Computed values

| Formula | Symmetry | Theory | R2SCAN gap without the coupling [eV] | lab value |
|---|---|---|---|---|
| α′-AlH3 | - | r2SCAN | 3.58 | AlH3 (R-3c): optical gap = 3.72 eV (powder, UV-vis diffuse reflectance absorption edge) |
| Cs6NiSi2S8 | P-1 | r2SCAN | 1.48 | - |